According to HSE06, cubic Co2Ir (space group Fd-3m, cubic) has a computed band gap E_g of 0.0 eV. At the LDA level, Hf3GaC (space group Pm-3m) shows a bulk modulus B of 169 GPa. At the r2SCAN level, NbInF3 (space group Pm-3m) shows a mass per unit volume of 5.547 g/cm³, an average nearest-neighbor distance ⟨d_NN⟩ of 2.326 Å, an a-axis lattice constant of 4.295 Å and an average nearest-neighbor distance at the 12-coordinate In site of 3.037 Å. At the vdW-DF3-opt1 level, triclinic AlGaCdSe2TeS (space group P1, triclinic) shows a computed band gap E_g of 1.4 eV. At the HSE06 level, rhombohedral LaLiS2 (space group R-3m, rhombohedral) shows a ΔE_f of -2.0 eV atom⁻¹. According to LDA (VWN), tetragonal Co4Si (space group I4/m, tetragonal) (spins parallel) has a max. atomic spin moment m_s of 0.961 μB. At the MACE-MPA-0 (machine-learned potential) level, MgZn5Se6 (space group R3) (remark: without LO-TO splitting) shows a maximum zone-center phonon frequency (no LO-TO splitting) of 267 cm^-1. At the r2SCAN level, tetragonal VZr2Si2 (space group P4/mbm, tetragonal) shows a V/N of 17 Å3/atom. According to r²SCAN+D3(BJ), triclinic C8H6I4 (space group P-1, triclinic) (at 6 GPa) has an electron effective mass of 1.54 m0. According to LDA, hexagonal Sc3O (space group P6_322, hexagonal) has a computed band gap E_g of 0.0 eV. Measurements on unstrained Ba3In2O6 (I4/mmm) find a volume of 17.33 Å³/atom (diffraction). At the r2SCAN level, Ba3In2O6 (space group I4/mmm) (+0.75% uniaxial strain along [100]) shows a V/N of 17 Å3/atom. According to MACE-MPA-0 (machine-learned potential), cubic MgCd3O (space group Pm-3m, cubic) has a V/N of 16 Å3/atom.